We ran r2SCAN on ordered AuCl0.6Br0.4 (Immm) and found that its calculated band gap is 0.00 eV. When ordered Sc0.5Ga0.5N (P4/mmm) (on the lattice of ScAlN2) is calculated with PBE, the elastic constant C44 is 159.9 GPa. We ran LDA on AlBP2 (P-3m1) and found that its density of states within about 0.2 eV of the Fermi level is 0.302 states/eV per atom. We ran PBEsol+D3 on ordered Cd0.5Zn0.5Te (P3m1) and found that its lowest optical phonon at the zone centre (negative if imaginary) is 29.03 cm⁻¹. We ran r2SCAN on phenacite-type Ge3N4 (+0.8% uniaxial strain along [0001]) and found that its calculated band gap is 2.64 eV. When TiSiO4 (Cmmm) (at 5 GPa) is calculated with PBEsol, the mean electron mass is 0.82 electron masses. We ran PBEsol on ScInCu2O4 (P2/m) and found that its mean electron mass is 0.68 electron masses. We ran HSE06@PBE on Mo2WS6 (Cm) (+0.75% uniaxial strain along [010]) and found that its calculated smallest direct gap is 1.786 eV. We ran r2SCAN+D3(BJ) on MoWSe3Te (P3m1) and found that its mean electron mass is 0.46 electron masses. When WCaBa2O6 (I4/m) (-3% biaxial strain in the (110) plane) is calculated with vdW-DF, the calculated smallest direct gap is 2.860 eV. When unstrained WCaBa2O6 (I4/m) is measured, the optical gap is 3.6 eV (at room temperature, from the onset of optical absorption). We ran HSEsol on TaYO4 (Cmmm) and found that its calculated smallest direct gap is 4.191 eV. When TaYO4 (C2/c) is measured, the optical gap is 5.0 eV (single crystal, absorption edge from Tauc plots of polarized transmittance). When Ni3PtTi4Si4 (Pm) (-1.2% biaxial strain in the (001) plane) is calculated with PBEsol, the volume is 13.0 Å³ per atom. We ran PBE on NbZr2Hf4N7 (C2/m) (-1.5% uniaxial strain along [001]) and found that its volume is 11.6 Å³ per atom. When ordered Cd0.5Zn0.5O (P3m1) is calculated with PBEsol (remark: doubtful), the shear modulus (Hill average) is 23.91 GPa, the Young's modulus (Hill average) is 67.18 GPa, the elastic constant C11 is 143.2 GPa, the elastic constant C12 is 94.03 GPa, the elastic constant C13 is 98.77 GPa and the elastic constant C33 is 203.1 GPa. We ran PBEsol on Sr3Sn2O7 (I4/mmm) and found that its mean electron mass is 0.32 electron masses. When TiSiN (I41md) (-0.8% biaxial strain in the (001) plane) is calculated with PBE, the lattice constant a is 4.205 Å, the lattice constant c is 7.685 Å, the density is 4.397 g/cm³, the mean distance to the nearest neighbour is 1.961 Å, the shortest distance from N to its first shell of neighbours is 1.887 Å and the longest distance from N to its first shell of neighbours is 2.111 Å.